First-principles data

trigonal GaIn2N3 [P3m1] / r2SCAN / directionally averaged hole effective mass (harmonic mean): 0.170 m_e
δ-gallium selenide [P6_3mc], sheared by +1.5% between the [1-100] and [11-20] axes / rev-vdW-DF2 / directionally averaged hole effective mass (harmonic mean): 0.193 m_e / strain energy: 0.591 meV per atom / stress in shear: 0.507 GPa; vs expt.: GaSe (P63mc): hole mass 1.17 m_e (film, 3 layers, in the basal plane, room-temperature ARPES)
triclinic As3B4GaPSb [P1], (100) in-plane biaxial strain of +1% / PBEsol / directionally averaged hole effective mass (harmonic mean): 0.229 m_e / strain energy: 2.592 meV per atom / mean biaxial stress (tension positive): 2.684 GPa
trigonal BiGeNaTe3 [P3m1], -1% [0001] uniaxial strain / r2SCAN / directionally averaged hole effective mass (harmonic mean): 0.470 m_e / strain energy: 0.415 meV per atom / tension-positive uniaxial stress: -0.418 GPa